Computed values

[r2SCAN] Ba₂IrAgN (barium iridium silver nitride) [P4/mmm, tetragonal]: lattice constant a = 5.802 Å, lattice constant c = 3.775 Å, density = 7.694 g/cm³, mean distance to the nearest neighbour = 2.608 Å, mean distance from Ba to its 2 nearest neighbours = 2.901 Å
[r2SCAN] BaCoNiP2 [I-4m2]: lattice constant a = 3.821 Å, lattice constant c = 12.40 Å, density = 5.816 g/cm³, mean distance to the nearest neighbour = 2.450 Å
[r2SCAN] La2Rh3Ge [R-3m]: lattice constant a = 5.729 Å, lattice constant c = 12.01 Å, density = 9.616 g/cm³, mean distance to the nearest neighbour = 2.709 Å, shortest distance from La to its first shell of neighbours = 2.932 Å, longest distance from La to its first shell of neighbours = 3.412 Å
[r2SCAN] Ca2CoNiN2 [Pmmm]: lattice constant a = 3.485 Å, lattice constant b = 3.523 Å, lattice constant c = 7.098 Å, density = 4.303 g/cm³, mean distance to the nearest neighbour = 1.999 Å, mean distance from Ni to its 2 nearest neighbours = 1.761 Å
[r2SCAN] YRu2GeP [I4mm]: lattice constant a = 4.126 Å, lattice constant c = 9.730 Å, density = 7.912 g/cm³, mean distance to the nearest neighbour = 2.500 Å, mean distance from P to its 5 nearest neighbours = 2.352 Å
[r2SCAN+rVV10] SnZnS₂ (tin zinc sulfide) [R3m, rhombohedral], +0.75% biaxial strain in the (0001) plane: lattice constant a = 3.834 Å, density = 4.199 g/cm³, mean distance to the nearest neighbour = 2.428 Å, shortest distance from S to its first shell of neighbours = 2.254 Å, longest distance from S to its first shell of neighbours = 2.602 Å, strain normal to the (0001) plane = -0.571 %
[r2SCAN+D3(BJ)] uzonite (As₄S₅), at 4 GPa: lattice constant a = 6.798 Å, lattice constant b = 7.599 Å, lattice constant c = 7.662 Å, density = 3.934 g/cm³, mean distance to the nearest neighbour = 2.244 Å, shortest distance from As to its first shell of neighbours = 2.235 Å [observed: As4S5 (P21/m): a = 7.98, b = 8.1, c = 7.14 Å (X-ray diffraction, on the paper's own axes); As4S5 (uzonite, P21/m) at ambient pressure: density 3.41 g/cm³ (from X-ray cell)]
[r2SCAN] Ti₆NiAs₂ (titanium nickel arsenide) [P-62m, hexagonal]: lattice constant a = 6.930 Å, lattice constant c = 3.363 Å, density = 5.886 g/cm³, mean distance to the nearest neighbour = 2.556 Å
[r2SCAN] CsC₂O₂ [C2/m, monoclinic], +1.2% uniaxial strain along [010]: lattice constant a = 11.12 Å, lattice constant b = 7.102 Å, lattice constant c = 4.781 Å, density = 3.325 g/cm³, mean distance to the nearest neighbour = 1.612 Å, shortest distance from Cs to its first shell of neighbours = 3.056 Å [observed: CsC2O2 (C2/m): a = 11.177, b = 7.045, c = 4.742 Å (295 K, X-ray powder diffraction, on the paper's own axes)]
[PBEsol] Ag₂LuYSr₂Se₆ [Cm, monoclinic]: lattice constant a = 17.85 Å, lattice constant b = 4.056 Å, lattice constant c = 8.442 Å, density = 6.287 g/cm³, mean distance to the nearest neighbour = 2.766 Å, β of the conventional cell = 102.6 °
[r2SCAN] WInO₄ (tungsten indium oxide) [Cmmm, orthorhombic], +1% biaxial strain in the (001) plane: lattice constant a = 6.837 Å, lattice constant b = 7.067 Å, lattice constant c = 3.021 Å, density = 8.253 g/cm³, mean distance to the nearest neighbour = 1.984 Å, shortest distance from In to its first shell of neighbours = 2.142 Å
[HSE06] ThLaN₂I [P2₁/m, monoclinic], at 2 GPa: lattice constant a = 7.375 Å, lattice constant b = 4.254 Å, lattice constant c = 8.273 Å, density = 6.999 g/cm³, mean distance to the nearest neighbour = 2.528 Å, shortest distance from La to its first shell of neighbours = 2.377 Å
[r2SCAN] CdHg₂Zn₃Te₆ (cadmium mercury zinc telluride) [P3m1, trigonal]: lattice constant a = 4.474 Å, lattice constant c = 22.09 Å, density = 6.398 g/cm³, mean distance to the nearest neighbour = 2.719 Å
[r2SCAN] Ga3AlN4 [I-42m], -3% uniaxial strain along [001]: lattice constant a = 4.521 Å, lattice constant c = 8.668 Å, density = 5.478 g/cm³, mean distance to the nearest neighbour = 1.907 Å, shortest distance from Al to its first shell of neighbours = 1.882 Å, longest distance from Al to its first shell of neighbours = 1.882 Å
[r2SCAN] Ga₄N₃As [P3m1, trigonal]: lattice constant a = 3.360 Å, lattice constant c = 11.28 Å, density = 5.962 g/cm³, mean distance to the nearest neighbour = 2.007 Å, shortest distance from Ga to its first shell of neighbours = 1.941 Å, longest distance from Ga to its first shell of neighbours = 2.024 Å
[r2SCAN] Nb-Cu-Ni compound NbCuNi₆ [Cmmm, orthorhombic], at 2 GPa: lattice constant a = 5.083 Å, lattice constant b = 6.983 Å, lattice constant c = 5.088 Å, density = 9.354 g/cm³, mean distance to the nearest neighbour = 2.482 Å, shortest distance from Cu to its first shell of neighbours = 2.484 Å
[r2SCAN] Nb-Rh-Bi compound NbRhBi [F-43m, cubic]: lattice constant a = 6.310 Å, density = 10.70 g/cm³, mean distance to the nearest neighbour = 2.732 Å, mean distance from Bi to its 4 nearest neighbours = 2.732 Å
[r2SCAN+D3(BJ)] O [Cmcm, orthorhombic], at 3 GPa (remark: doubtful): lattice constant a = 7.101 Å, mean distance to the nearest neighbour = 1.202 Å, shortest distance from O to its first shell of neighbours = 1.202 Å, longest distance from O to its first shell of neighbours = 1.202 Å, change in volume = -11.88 %
[r2SCAN] TiV2Ru [Immm]: lattice constant a = 3.010 Å, lattice constant b = 4.147 Å, lattice constant c = 8.911 Å, density = 7.487 g/cm³, mean distance to the nearest neighbour = 2.564 Å
[r2SCAN] Zr-Ir-In compound ZrIr₂In [Pmmm, orthorhombic]: lattice constant a = 3.114 Å, lattice constant b = 3.633 Å, lattice constant c = 6.099 Å, density = 14.21 g/cm³, mean distance to the nearest neighbour = 2.834 Å
[HSE06] rock-salt KF: lattice constant a = 5.377 Å, density = 2.482 g/cm³, mean distance to the nearest neighbour = 2.689 Å, shortest distance from F to its first shell of neighbours = 2.689 Å, longest distance from F to its first shell of neighbours = 2.689 Å [observed: a = 5.347 Å (298 K), density 2.48 g/cm³ (carobbiite)]
[r2SCAN+D3(BJ)] InS (indium sulfide) [R3m, rhombohedral], -2.4% biaxial strain in the (0001) plane: lattice constant a = 3.777 Å, lattice constant c = 24.82 Å, density = 4.772 g/cm³, mean distance to the nearest neighbour = 2.499 Å, shortest distance from S to its first shell of neighbours = 2.499 Å, longest distance from S to its first shell of neighbours = 2.499 Å [observed: unstrained InS (orthorhombic, Pnnm): density 5.2 g/cm³ (298 K)]
[r2SCAN] Al2PSb [P3m1], +1.5% uniaxial strain along [11-20]: lattice constant a = 4.102 Å, lattice constant c = 6.774 Å, density = 3.443 g/cm³, mean distance to the nearest neighbour = 2.455 Å, shortest distance from P to its first shell of neighbours = 2.381 Å, longest distance from P to its first shell of neighbours = 2.481 Å
[r2SCAN] BeMg3SeTeS2 [Cm], +0.8% uniaxial strain along [010]: lattice constant a = 14.71 Å, lattice constant b = 4.118 Å, lattice constant c = 7.021 Å, density = 3.081 g/cm³, mean distance to the nearest neighbour = 2.348 Å, shortest distance from Te to its first shell of neighbours = 2.493 Å